First-principles data

Q: What does r2SCAN meta-GGA give for MgZn₂Se₃ in #44 (+1.5% [001] uniaxial strain)?
A: The V/N is 23.9 Å³ per atom.

Q: What does PET-OMat-S (machine-learned potential) give for K₄CuCrS₄ in #23 (+2% (001) biaxial strain, out-of-plane dimension fixed)?
A: The E_strained − E_unstrained is 3.593 meV per atom and the direction-averaged in-plane stress σ_ip (positive for tension) is 1.030 GPa.

Q: What does DFT (PBE) give for marcasite iron ditelluride in #58?
A: The lattice constant a is 5.259 Å, the lattice parameter b is 6.257 Å, the lattice constant c is 3.894 Å, the crystal density is 8.061 g/cm3, the average nearest-neighbor distance is 2.558 Å and the shortest Te–X distance (X in the first shell) is 2.558 Å.
Experimentally, it has a = 5.29, b = 6.27, c = 3.86 Å (on the paper's own axes) and a density of 8.094 g/cm³ (300 K).

Task: estimate the PBE0 result for ordered In₀.₅Ga₀.₅P in #156 (-3% isotropic strain within the (0001) plane).
Answer: theoretical bandgap 2.41 eV
Experiment gives In0.5Ga0.5P (phase not stated) a band gap of 1.83 eV (p-type).

Task: estimate the DFT (PBEsol) result for TlScS₂ in #194 (+2% isotropic strain within the (0001) plane).
Answer: lattice constant a 3.803 Å, lattice constant c 14.55 Å, crystal density 5.713 g/cm3, average nearest-neighbor distance 2.734 Å, shortest Sc–X distance (X in the first shell) 2.596 Å and distance from scandium to the furthest atom in its first coordination sphere 2.596 Å
When unstrained TlScS2 (P63/mmc) is measured, a = 3.761, c = 14.942 Å (powder).

Q: What does PET-OMAD-S (machine-learned potential) give for Cd₂AsCl in #160?
A: The bulk modulus K is 29 GPa.

Task: estimate the PET-OMat-S (machine-learned potential) result for CoCd₂ in #70 (remark: without LO-TO splitting).
Answer: highest-frequency Γ mode without LO–TO splitting 213 1/cm

Task: estimate the PET-MAD-S 1.6 (machine-learned potential) result for HfNbAlC in #164.
Answer: V/N 15.4 Å³ per atom

Task: estimate the GW (G0W0@PBE) result for ScAl₅N₆ in #156.
Answer: theoretical minimum vertical band gap 4.516 eV

Q: What does DFT (PBEsol) give for Sr₂CaTeO₆ in #12?
A: The mean Ca-site bond distance (CN = 6) is 2.264 Å.

Q: What does DFT (PBE) give for LaH₂F in #191 (+1% [112̄0] uniaxial strain)?
A: The E_strained − E_unstrained is 0.510 meV per atom and the σ (uniaxial, tension positive) is 0.887 GPa.

Task: estimate the DFT (PBEsol) result for Zr₃SiO₈ in #215.
Answer: V/N 10.5 Å³ per atom

Task: estimate the TPSS result for Nb2AsP in Imm2 (+0.5% uniaxial strain along [100]).
Answer: theoretical bandgap 0.00 eV

Task: estimate the DFT (PBEsol) result for ordered Hf₀.₂Zr₀.₆Ti₀.₂N in #8 (-2.4% [001] uniaxial strain).
Answer: theoretical bandgap 0.00 eV

Q: What does DFT (PBEsol) give for CdGa₂Se₄ (cadmium gallium selenide) in #1?
A: The crystal density is 5.375 g/cm3, the average nearest-neighbor distance is 2.435 Å, the lattice constant a is 6.867 Å, the lattice parameter b is 6.870 Å and the lattice constant c is 7.913 Å.
Experimentally, CdGa2Se4 (defect chalcopyrite, I-4) has a density of 5.32 g/cm³.

Q: What does PET-MAD-S 1.6 (machine-learned potential) give for YSc₄GaN₆ in #65 (+1.6% isotropic strain within the (010) plane)?
A: The E_strained − E_unstrained is 6.561 meV per atom and the direction-averaged in-plane stress σ_ip (positive for tension) is 5.427 GPa.

Q: What does RPBE give for CsCl-type MnZn (-1.6% isotropic strain within the (001) plane)?
A: The near-Fermi-level density of states (DOS, window half-width ≈ 0.4 eV) is 0.554 states/eV per atom, the maximum site-projected spin moment is 3.740 μB, the E_strained − E_unstrained is -0.259 meV per atom and the direction-averaged in-plane stress σ_ip (positive for tension) is 0.063 GPa.
Experiment gives unstrained Mn0.50Zn0.50 (alloy, β1, CsCl type, Pm-3m) an ordered moment of 3.4 μB (for Mn, canted, total Mn moment, neutron diffraction).

Q: What does LAK give for scotlandite (lead sulfite) (+2.25% (010) biaxial strain, out-of-plane dimension fixed)?
A: The theoretical minimum vertical band gap is 3.865 eV.

Task: estimate the DFT (PBE) result for Hf₉Mo₃CrGa in #194.
Answer: lattice constant a 8.629 Å and lattice constant c 8.615 Å

Task: estimate the DFT (PBEsol) result for CuInTe₂ (copper indium telluride) in #166.
Answer: heat of formation -0.12 eV/atom
Experimentally, CuInTe2 (I-42d) has a formation enthalpy of -107.1 kJ/mol.

Q: What does rSCAN give for GeBiSbTe4 in I-4m2?
A: The theoretical bandgap is 0.00 eV.
Measurements on GeBiSbTe4 (trigonal, R-3m) find a band gap of 0.2 eV.

Task: estimate the DFT (PBEsol) result for ordered SrHf₀.₅Ti₀.₅O₃ in #25 (+1.5% isotropic strain within the (010) plane) (remark: doubtful).
Answer: directional harmonic mean hole mass ⟨1/m_h*⟩⁻¹ 1.356 m_e

Task: estimate the PBE+D3(BJ) result for SbVSe₄ in #187 (AFM stacking of FM (101̄0) layers).
Answer: near-Fermi-level density of states (DOS, window half-width ≈ 0.4 eV) 0.640 states/eV per atom, maximum site-projected spin moment 0.469 μB and energy relative to the ferromagnetically initialized configuration 67.07 meV per V atom

Task: estimate the DFT-LDA result for TeMoO6 in P4mm (remark: doubtful: the gap is so narrow that the bands may be inverted).
Answer: electron band mass 0.35 m_e